Computed values

* CsLaCdBr6 (space group P-31c): HSE06 calculated smallest valence-to-conduction band separation at the same k-point 4.67 eV, calculated band gap including spin-orbit coupling 4.55 eV, calculated min. direct gap (incl. SOC) 4.55 eV
* Br5 Cd1 K1 Rb2 (space group #140): HSE06 calculated smallest valence-to-conduction band separation at the same k-point 4.16 eV, calculated band gap including spin-orbit coupling 4.00 eV
* Ca1 F6 Rb2 Sr1 (space group #14): HSE06 calculated smallest valence-to-conduction band separation at the same k-point 8.59 eV, calculated band gap including spin-orbit coupling 8.56 eV
* C7H4N3OTl (space group #14): HSE06 calculated smallest valence-to-conduction band separation at the same k-point 3.00 eV, calculated band gap including spin-orbit coupling 2.86 eV, calculated min. direct gap (incl. SOC) 2.96 eV
* ordered Cd0.25Zn0.75Se (space group #115): HSE06 calculated smallest valence-to-conduction band separation at the same k-point 2.11 eV, calculated band gap including spin-orbit coupling 1.97 eV, calculated min. direct gap (incl. SOC) 1.97 eV [experiment: Cd0.25Zn0.75Se (alloy, F-43m): band gap 2.46 eV (film, 15 K, photoluminescence)]
* BaB2S4 (space group R-3c): HSE06 calculated smallest valence-to-conduction band separation at the same k-point 3.97 eV, calculated band gap including spin-orbit coupling 3.89 eV
* SrAg2CuF6 (space group P21/c): HSE06 calculated smallest valence-to-conduction band separation at the same k-point 3.87 eV
* C40H24N6O8Zn2 (space group #2): HSE06 calculated smallest valence-to-conduction band separation at the same k-point 3.69 eV, calculated band gap including spin-orbit coupling 3.58 eV
* Cl3 O10 Se2 Sm5 (space group #12): HSE06 (remark: 4f levels left out) calculated smallest valence-to-conduction band separation at the same k-point 5.37 eV
* Ag2 S6 Ta1 V2 (space group #2): HSE06 calculated smallest valence-to-conduction band separation at the same k-point 1.22 eV, calculated band gap including spin-orbit coupling 1.09 eV
* Cd2 H2 Mg3 O6 (space group #164): r2SCAN+rVV10 calculated smallest valence-to-conduction band separation at the same k-point 2.54 eV
* Ba2 Bi1 O4 (space group #5): HSE06 calculated smallest valence-to-conduction band separation at the same k-point 1.38 eV, calculated band gap including spin-orbit coupling 0.61 eV, calculated min. direct gap (incl. SOC) 1.35 eV
* Ag1 H2 Rb1 (space group #122): HSE06 calculated smallest valence-to-conduction band separation at the same k-point 3.72 eV, calculated band gap including spin-orbit coupling 3.35 eV
* Cs3 Np3 S8 Zr1 (space group #166): HSE06 calculated smallest valence-to-conduction band separation at the same k-point 0.87 eV
* SnTe2Se6 (space group C2/m): HSE06 calculated smallest valence-to-conduction band separation at the same k-point 1.02 eV, calculated band gap including spin-orbit coupling 0.59 eV, calculated min. direct gap (incl. SOC) 0.91 eV
* Cd2 Cr3 O8 (space group #2): HSE06 calculated smallest valence-to-conduction band separation at the same k-point 2.03 eV